Calculated properties

Compound; Symmetry; System; expt.; Method; Remark; Result
LaPdInGa2; Imm2, no. 44; -; -; DFT (PBEsol); -; density of states within about 0.2 eV of the Fermi level 0.477 states/eV per atom
NbNi; P4/mmm, no. 123; in the unit cell of NbPd; -; DFT-LDA; -; "density of states within about 0.2 eV of the Fermi level 1.012 states/eV per atom; mean Fermi velocity 3.833 10⁵ m/s; largest spin moment on one atom 0.000 μB"
BaCu4As2; R-3m, no. 166; biaxially strained by +1.6% in the (0001) plane; -; HSE06 hybrid DFT; -; density of states within about 0.2 eV of the Fermi level 0.110 states/eV per atom
Fe3Ni5; P4/mmm, no. 123; pressurized to 3 GPa; -; mBEEF; -; "density of states within about 0.2 eV of the Fermi level 0.590 states/eV per atom; spin polarisation near the Fermi level -55.19 %; largest spin moment on one atom 2.893 μB"
CdAg3; P63/mmc, no. 194; biaxially strained by -1.5% in the (0001) plane; -; r2SCAN meta-GGA; -; "density of states within about 0.2 eV of the Fermi level 0.231 states/eV per atom; energy relative to the unstrained cell 2.551 meV/atom; mean in-plane stress, positive in tension -2.067 GPa"
NaAlSi; P4/nmm, no. 129; ε_biax = +2% in the (001) plane, all other strains zero; -; PBEsol+D3(BJ); -; "density of states within about 0.2 eV of the Fermi level 0.142 states/eV per atom; energy relative to the unstrained cell 5.874 meV/atom; mean in-plane stress, positive in tension 2.383 GPa"
IrCo5Ag2; Amm2, no. 38; -; -; DFT-LDA; -; "density of states within about 0.2 eV of the Fermi level 1.385 states/eV per atom; spin polarisation near the Fermi level -68.87 %; largest spin moment on one atom 1.752 μB"
Co5Cu; P-6m2, no. 187; -; -; GAM; -; "density of states within about 0.2 eV of the Fermi level 0.891 states/eV per atom; spin polarisation near the Fermi level -70.48 %; largest spin moment on one atom 1.748 μB"
NbAu2; P6/mmm, no. 191; biaxially strained by +1% in the (0001) plane; -; HSE06 hybrid DFT; -; density of states within about 0.2 eV of the Fermi level 0.206 states/eV per atom
Hf; Pm-3n, no. 223; -; -; DFT (PBEsol); -; density of states within about 0.2 eV of the Fermi level 2.223 states/eV per atom
CoNiInSb; Pmma, no. 51; biaxially strained by +3% in the (100) plane; -; r2SCAN meta-GGA; -; "density of states within about 0.2 eV of the Fermi level 0.548 states/eV per atom; spin polarisation near the Fermi level -21.80 %; largest spin moment on one atom 1.292 μB"
TiIr2B4; Immm, no. 71; -; -; WC; -; density of states within about 0.2 eV of the Fermi level 0.316 states/eV per atom
Pd7Al3; C2/m; -2.4% biaxial strain in the (010) plane, other dimensions held; -; vdW-DF-cx; -; density of states within about 0.2 eV of the Fermi level 0.289 states/eV per atom
UPd2Ge2; I4/mmm, no. 139; -; ordered moment = 1.97 μB (powder, for U, 4.2 K, neutron diffraction); PBEsol+SOC; not the ground state; "density of states within about 0.2 eV of the Fermi level 1.604 states/eV per atom; largest spin moment on one atom 1.629 μB; largest orbital moment on one atom, in size 2.649 μB"
Zr5WZn2; I4/mmm, no. 139; -; -; DFT (PBEsol); -; density of states within about 0.2 eV of the Fermi level 1.060 states/eV per atom
BaIrGeO6; P312, no. 149; biaxially strained by +1% in the (0001) plane; -; r2SCAN meta-GGA; doubtful: the average over energy may be far from the value at the Fermi level itself, and can even change the other way; density of states within about 0.2 eV of the Fermi level 0.184 states/eV per atom
WCo4Au4; Cm, no. 8; -; -; r2SCAN meta-GGA; -; "density of states within about 0.2 eV of the Fermi level 0.663 states/eV per atom; spin polarisation near the Fermi level -2.31 %; largest spin moment on one atom 2.043 μB"
MoPd4Ni3; I4/mmm; at 6 GPa; -; vdW-DF2; -; "density of states within about 0.2 eV of the Fermi level 1.147 states/eV per atom; spin polarisation near the Fermi level -9.50 %; largest spin moment on one atom 0.134 μB"
TiTaFePt; F-43m, no. 216; -; -; r2SCAN meta-GGA; -; "density of states within about 0.2 eV of the Fermi level 1.065 states/eV per atom; mean Fermi velocity 2.863 10⁵ m/s; spin polarisation near the Fermi level -7.17 %; shear modulus (Hill average) 50.66 GPa; Young's modulus (Hill average) 140.1 GPa; elastic constant C11 245.9 GPa"
Y6Sc2CN; P4/mmm, no. 123; -; -; r2SCAN meta-GGA; -; density of states within about 0.2 eV of the Fermi level 1.402 states/eV per atom
TaPt2S4Te2; C2/m; +4.5% biaxial strain in the (001) plane; -; vdW-DF-cx; -; density of states within about 0.2 eV of the Fermi level 0.536 states/eV per atom
Sr2Pd2Al; Fdd2, no. 43; -; -; DFT (PBEsol); -; density of states within about 0.2 eV of the Fermi level 0.536 states/eV per atom
infinite-layer YNiO2; P4/mmm; -; -; AM05+U; -; "density of states within about 0.2 eV of the Fermi level 0.318 states/eV per atom; mean Fermi velocity 5.027 10⁵ m/s"
Sc4SbTe4; I4/m, no. 87; -; -; vdW-DF-C09; -; density of states within about 0.2 eV of the Fermi level 0.371 states/eV per atom